First-principles data

Hf3TaGa2 in Fmm2, (110) surface
functional: DFT (r2SCAN)
surface energy γ: 2.2 J m⁻²

monoclinic CaCrF5 in C2/c, monoclinic
functional: r²SCAN+U
G: 36 GPa
Young's modulus of elasticity: 93 GPa

hexagonal Li2O2, start: r²SCAN
functional: GW (G0W0 from r²SCAN)
theoretical band gap: 6.2 eV
measured: optical gap = 3.0 eV (powder, 295 K, UV/Vis diffuse reflectance)

cubic MgSc2O4 in Fd-3m, cubic
functional: DFT (r2SCAN)
formation enthalpy: -3.6 eV atom⁻¹

rhombohedral TiMoC2 in R-3m, rhombohedral
functional: DFT (r2SCAN)
K0: 310 GPa

V2GeC MAX phase(10-10) surface
functional: DFT (r2SCAN)
surface energy γ: 1.9 J m⁻²

orthorhombic Sc3Fe2Si3 in Cmcm, orthorhombic
functional: DFT (r2SCAN)
mean atomic volume: 16 Å³ per atom

orthorhombic Rb3AuGe4 in Pmmn, orthorhombic
functional: DFT (r2SCAN)
ρ_calc: 4.65 g/cc
energy above the lowest-energy combination of other phases: -54 meV/atom
E_coh: 2.96 eV atom⁻¹